Task: estimate the HSE06 result for the Sc-Au-Zn compound Sc4AuZn3 (No. 123).
Answer: calculated band-gap energy 0.00 eV

Task: estimate the HSE06 result for lutetium sulfide (No. 70) (on the lattice of Y2S3).
Answer: calculated band-gap energy 2.81 eV
When unstrained Lu2S3 (R-3c) is measured, the band gap is 3.44 eV (295 K, optical absorption edge).

Q: What does optB88-vdW give for Hf2TiSnC4 (hafnium titanium tin carbide) (No. 156)?
A: The calculated band-gap energy is 0.98 eV.

Q: What does HSE06 give for CsGaSe2 (cesium gallium selenide) (No. 15) (at 1.5 GPa)?
A: The calculated band-gap energy is 3.55 eV.

Q: What does HSE06+D3(BJ) give for MnV2S6 (manganese vanadium sulfide) (No. 12) (remark: doubtful)?
A: The calculated band-gap energy is 0.00 eV.

Task: estimate the r2SCAN+SOC result for Ga5PSb4 (R3m) (on the lattice of In5PSb4).
Answer: calculated band-gap energy 0.00 eV

Task: estimate the LDA result for the Y-Ag-Zn-Al compound YAgZnAl2 (No. 107) (on the lattice of YCuZnAl2).
Answer: calculated band-gap energy 0.00 eV

Task: estimate the HSE12 result for BaSrSi (barium strontium silicide) (No. 216).
Answer: calculated band-gap energy 0.74 eV